Calculated properties

ordered Si0.5Ge0.5 [P3m1], +2% biaxial strain parallel to (10-10), zero out-of-plane strain; DFT (PBEsol); lowest q = 0 optical phonon frequency ν_opt (minus sign if imaginary): 64.44 cm⁻¹
ordered Ge0.75Si0.25 [P3m1], uniaxial strain ∥ [0001]: -1%; DFT (PBEsol); lowest q = 0 optical phonon frequency ν_opt (minus sign if imaginary): 50.72 cm⁻¹
Si3Ge2Sn [P3m1]; DFT (PBEsol); lowest q = 0 optical phonon frequency ν_opt (minus sign if imaginary): 51.64 cm⁻¹
AgCuAu2Sn2 [Cmcm]; DFT (PBEsol); lowest q = 0 optical phonon frequency ν_opt (minus sign if imaginary): 30.87 cm⁻¹
ordered Zn0.5Cd0.5O [P4/mmm], +1.2% (100) biaxial strain; DFT (r2SCAN); lowest q = 0 optical phonon frequency ν_opt (minus sign if imaginary): -126.8 cm⁻¹
CdTiO2S [P4/mmm]; SevenNet-0 (machine-learned potential); lowest q = 0 optical phonon frequency ν_opt (minus sign if imaginary): -221.3 cm⁻¹
WTe2 [R3m]; rVV10; lowest q = 0 optical phonon frequency ν_opt (minus sign if imaginary): 116.2 cm⁻¹
half-Heusler TiPtGe [F-43m]; DFT (PBEsol); lowest q = 0 optical phonon frequency ν_opt (minus sign if imaginary): 198.5 cm⁻¹
ordered InTe0.5Se0.5, nanosheet, strained +1.5% along both in-plane axes; r²SCAN+SOC; lowest q = 0 optical phonon frequency ν_opt (minus sign if imaginary): 35.27 cm⁻¹
CdZn3S2Se2 [P3m1], -1.2% (0001) biaxial strain; DFT (PBE); lowest q = 0 optical phonon frequency ν_opt (minus sign if imaginary): 34.68 cm⁻¹
LaNbO4 [I41/a], at 3 GPa; PET-MAD-S 1.6 (machine-learned potential); lowest q = 0 optical phonon frequency ν_opt (minus sign if imaginary): 74.07 cm⁻¹
CoAgAl2 [P4/mmm]; PET-OMat-S (machine-learned potential); lowest q = 0 optical phonon frequency ν_opt (minus sign if imaginary): 81.39 cm⁻¹
tetragonal perovskite BaTiO3; DFT-LDA; lowest q = 0 optical phonon frequency ν_opt (minus sign if imaginary): -93.43 cm⁻¹; average high-frequency dielectric constant: 6.434; directionally averaged long-wavelength refractive index: 2.537; birefringence (ne − no): -0.109; vs experiment: electronic permittivity 5.3 (tetragonal perovskite, single crystal, ellipsometry), refractive index 2.4 (average), size of the birefringence 0.064 (single crystal, at 600 nm)
Janus SnSSe, +1.5% biaxial strain parallel to (0001), zero out-of-plane strain; PBE+D3(BJ); lowest q = 0 optical phonon frequency ν_opt (minus sign if imaginary): 139.4 cm⁻¹
CdZn5S3Te3 [P3m1]; PET-OMAD-S (machine-learned potential); lowest q = 0 optical phonon frequency ν_opt (minus sign if imaginary): 23.57 cm⁻¹
MnPtAs [F-43m]; DFT (PBE); lowest q = 0 optical phonon frequency ν_opt (minus sign if imaginary): 159.3 cm⁻¹